At the r²SCAN level, Sr3GeO (001) [Pnma] (remark: perhaps lowered by a distortion) shows a surface energy of 0.6 J/m².

At the r²SCAN with independent particles and HSE06's gap, at long wavelengths level, CuBS2 [I-42d] shows a long-wave birefringence by independent particles of 0.047 and a long-wave refractive index by independent particles of 2.67.

At the r²SCAN+rVV10 level, Ga3O3N (10-10) [R-3m] shows an ionization energy of 7.0 eV.

At the Ziman's formula (on r²SCAN's electron-phonon coupling, with PBEsol's spin-orbit correction) level, intermetallic Pt3Cd2In2 [R-3m] (spin-orbit: if heavy) shows a rise of the phonon-limited resistivity with temperature at 300 K in r2SCAN, with any correction for spin-orbit coupling of 0.342 % per K.

According to r²SCAN+rVV10, Rb2HfS4 (rubidium hafnium sulfide) [Pbca] has a bulk modulus of 25 GPa.

According to r²SCAN+rVV10, the (110) face of CuHg2AlTe4 (copper mercury aluminum telluride) [Pmn2_1] has an ionization energy of 5.1 eV.

According to r²SCAN+rVV10, PrGaTe2 (praseodymium gallium telluride) [Pmc2_1] (remark: 4f moments left out) has a magnetic moment of 0.0 μB per atom.

According to r²SCAN, the (110) face of Mo6Fe11C5 (molybdenum iron carbide) [C2/m] has a surface energy of 2.7 J/m².

At the r²SCAN level, Be2TeSe [I-42d] shows a lattice thermal conductivity in its best direction at 300 K by the Boltzmann equation in r2SCAN of 42.63 W/(m K).

At the Boltzmann equation in the hybrid HSE06 level, chalcopyrite CuGaTe2 (temperature: 300) shows a mean lattice thermal conductivity at 300 K by the Boltzmann equation in HSE06 of 9.92 W/(m K), a lattice thermal conductivity in its worst direction at 300 K by the Boltzmann equation in HSE06 of 9.73 W/(m K), a ratio of the best direction's lattice thermal conductivity to the worst's at 300 K by the Boltzmann equation in HSE06 of 1.06 and a mean width of the phonons, as a share of their frequency, at 300 K by the Boltzmann equation in HSE06 of 1.08 %. Measurements on it find a thermal conductivity of 5.5 W/(m K) (polycrystal, 97% dense, 300 K, absolute steady-state method).

At the r²SCAN level, intermetallic HoFeCo (211) [Imma] shows a work function of 3.4 eV.

At the G0W0@r²SCAN level, Sr2NbN3 (strontium niobium nitride) [C2/c] (start: r²SCAN) shows a least direct gap by G0W0 from r2SCAN of 3.63 eV and an excess of the least direct gap over the band gap by G0W0 from r2SCAN of 0.09 eV.

At the r²SCAN level, intermetallic Sr2Pd2Au15 [R-3m] shows a plasma energy in r2SCAN of 5.41 eV, a resistivity at 300 K of a square wire 8 nm wide in r2SCAN of 20.0 μΩ cm, a phonon-limited resistivity at 77 K by Ziman's formula in r2SCAN of 2.97 μΩ cm, a Drude lifetime of the electrons at 300 K in r2SCAN of 13.0 fs, a rise of the phonon-limited resistivity with temperature at 300 K in r2SCAN of 0.339 % per K and a ratio of the highest to the lowest resistivity by direction of 1.89.

According to r²SCAN, intermetallic YIn7 [P4/mmm] has a formation energy of -0.2 eV per atom.

According to r²SCAN, the (10-10) face of Hf2InN (hafnium indium nitride) [P6_3/mmc] has a surface energy of 1.5 J/m².

According to r²SCANh, ZrSi2O6 [C2/c] has a formation energy of -3.2 eV per atom.

According to r²SCAN, Zr3SnN (zirconium tin nitride) [Cmcm] has a computed band gap of 0.0 eV.

According to PET-MAD, on structures that it relaxed and DFT didn't, the (001) face of Ag3Sb (silver antimonide) [Pmmn] (remark: on (001), next to Ag) has a barrier to splitting gaseous H2 by a learned potential, which relaxed the structures of 1.30 eV, a transition-state energy for splitting H2 by a learned potential, which relaxed the structures of 1.30 eV and an energy of H2's fragments side by side by a learned potential, which relaxed the structures of 1.10 eV.

At the r²SCAN+rVV10 level, intermetallic V5Ru2Os (213) [I4/mmm] shows a work function of 4.2 eV.

According to r²SCAN, Pt3SnBi2 [Cmcm] has a density of 14.02 g/cm³, an energy above competing phases of 16 meV/atom, a cohesive energy of 4.52 eV/atom and a states at Fermi level of 0.42 per eV per atom.

According to r²SCAN, the (11-21) surface of MoAlSi [P3212] has a work function of 4.5 eV.

According to r²SCAN, LuPtAl [P-62m] has a volume of 19 Å³ per atom.

At the r²SCAN level, intermetallic La2NiGaSn5 [Amm2] shows a shear modulus of 39 GPa and a Young's modulus of 97 GPa.

According to r²SCAN, intermetallic Sr3Zn4Al2 [C2/m] has a volume of 25 Å³ per atom.